Simulation summary

Within r2SCAN+rVV10, Sr3Ge2O4Te3 (R3m) is found to have a formation energy of -2.02 eV per atom. Within r2SCAN, NaCaC2N (Pm) is found to have a formation energy of -0.42 eV per atom. Within r2SCAN, LuCoAl2 (Cmcm) is found to have a formation energy of -0.50 eV per atom. Within r2SCAN+rVV10, CsBi2BS5 (P21/m) is found to have a formation energy of -0.64 eV per atom. C20Sb3O2F5 (P1) was studied in r2SCAN+rVV10, where its formation energy equals -0.69 eV per atom. RbNaB2O4 (P21/m) was studied in r2SCAN+rVV10, where its formation energy equals -2.42 eV per atom. SiB2O5 (C2) was studied in r2SCAN0, where its formation energy equals -2.71 eV per atom. Within r2SCAN, SrCaMnP2 (Cc) is found to have a formation energy of -1.07 eV per atom. Within r2SCAN+U+rVV10, K2Mn3Br2Cl6 (R-3m) is found to have a formation energy of -1.75 eV per atom. K2BaOsO6 (Pc) was studied in PBE, where its formation energy equals -1.68 eV per atom. AgFeCl5 (P-1) was studied in r2SCAN+rVV10, where its formation energy equals -0.89 eV per atom. Within r2SCAN+rVV10, YFeI (P-3m1) is found to have a formation energy of -0.69 eV per atom. Ra2SrMoO6 (I4/m) was studied in r2SCAN, where its formation energy equals -2.82 eV per atom. CuRh2O4 (I41/amd) was studied in r2SCAN, where its formation energy equals -0.85 eV per atom. Within r2SCAN+U, CoRu2O6 (P-31m) is found to have a formation energy of -1.18 eV per atom. Within r2SCAN+rVV10, La2TcO4 (I4/mmm) is found to have a formation energy of -2.98 eV per atom. gamma-magnesium orthogermanate was studied in PBE, where its formation energy equals -2.31 eV per atom. Within PBE, LaRhPb2 (Cmcm) is found to have a formation energy of -0.49 eV per atom. YMn4Ni8 (P6/mmm) was studied in r2SCAN, where its formation energy equals -0.24 eV per atom. Cs2CaH4 (I4/mmm) was studied in r2SCAN, where its formation energy equals -0.45 eV per atom. Nd3Fe4O12 (Pm) was studied in r2SCAN+U, where its formation energy equals -2.35 eV per atom. Within HSE06, HgPtF6 (R-3m) is found to have a formation energy of -1.43 eV per atom. cinnabar-type mercury(II) selenide was studied in r2SCAN+rVV10, where its formation energy equals -0.25 eV per atom. Experiment gives HgSe (α, F-43m) a formation enthalpy of -57.011 kJ/mol (298 K). Within r2SCAN, SbTeI (antimony telluride iodide) (P3m1) is found to have a formation energy of -0.27 eV per atom. Experiment gives SbTeI (C2/m) a formation enthalpy of -55.9 kJ/mol (at 298 K, by electromotive force measurements).